Calculated properties

formula & symmetry & system & functional & remark & result & lab value \\
\hline
nickel(II) tungstate & No. 65 & spins alternating (010) planes & optB88-vdW & - & mean density of states in a window of roughly ±0.4 eV centred on EF 0.316 states/eV per atom; largest atomic spin magnetic moment 1.223 μ_B; total energy relative to the FM-initialised calculation 4.25 meV per Ni atom & NiWO4 (P2/c): ordered moment 2.25 μB (for Ni, by neutron diffraction, on a single crystal) \\
KTe2Se6 & R-3m & - & r²SCAN & - & ΔHf -0.04 eV per atom & - \\
rutile MnF2 & P42/mnm & - & r2SCANh & - & calculated lowest direct band-gap energy E_dir 4.356 eV; largest atomic spin magnetic moment 4.633 μ_B & band gap 9.0 eV (rutile), ordered moment 5 μB (rutile, for Mn) \\
Ruddlesden-Popper Fe₂O₆Sr₃ & - & - & GGA-PBE & - & net spin moment 0.78 μB per atom & - \\
P-gold monobromide & - & +1.2% biaxial strain in the (001) plane & PBE+D3 & - & electron band mass 0.67 m_0 & - \\
Ni3Ag3Al2 & Pmm2 & - & LDA & - & cell volume per atom 13.2 A^3/atom & - \\
In3Al5Sb8 & Cm & +3% biaxial strain in the (010) plane, other dimensions held & GGA-PBEsol & doubtful & strain energy 19.16 meV atom⁻¹ & - \\
AlIn₅N₆ & No. 156 & -1.5% biaxial strain in the (0001) plane & GGA-PBE & - & cell parameter a 3.445 Å; cell parameter along the c axis 17.25 Å; D_calc 6.416 g/cm3; ⟨dNN⟩ 2.091 Å; shortest bond length from Al to its first coordination sphere 1.880 Å; longest Al bond length in the first coordination shell 2.056 Å & - \\
Bi₂IO₄Pr & No. 123 & -1% uniaxial strain along [100] & GGA-PBEsol & - & net spin moment 0.23 μB per atom & - \\
CoPd & No. 221 & - & GGA-PBE & - & cell volume per atom 13.5 A^3/atom & - \\
BePtSe₃ & No. 63 & at 4 GPa & GGA-PBE & - & cell volume per atom 20.1 A^3/atom & - \\
Cd₄HgS₅ & No. 156 & - & LDA & doubtful: it includes the strain energy of another functional's geometry & ΔHf -0.60 eV per atom & - \\
Co₆Pd & No. 12 & -1% biaxial strain in the (100) plane & WC & - & mean density of states in a window of roughly ±0.2 eV centred on EF 1.038 states/eV per atom; spin polarization ratio near the Fermi energy -71.92 %; largest atomic spin magnetic moment 1.696 μ_B & - \\
CaCu5-type LaCo5 & P6/mmm & - & GGA-PBEsol & - & mean density of states in a window of roughly ±0.2 eV centred on EF 1.573 states/eV per atom; spin polarization ratio near the Fermi energy -79.31 %; largest atomic spin magnetic moment 1.485 μ_B & ordered moment 1.6 μB (for Co, 293 K, time-of-flight neutron powder diffraction) \\
LaNbO₆Sn₂ & No. 123 & on the lattice of LaPb2NbO6 & r²SCAN & - & ⟨dNN⟩ 2.246 Å; mean Sn-site bond distance (CN = 12) 3.070 Å & - \\
Mg3ZnSeTe3 & R3m & - & PET-MAD-S 1.6 (machine-learned potential) & - & elastic modulus C44 11.40 GPa; polycrystalline Poisson's ratio ν (Hill average) 0.335; longitudinal wave speed cL in a polycrystal 3.845 km/s; transverse wave speed cT in a polycrystalline solid 1.917 km/s; elastic Debye temperature θD 204.9 K & - \\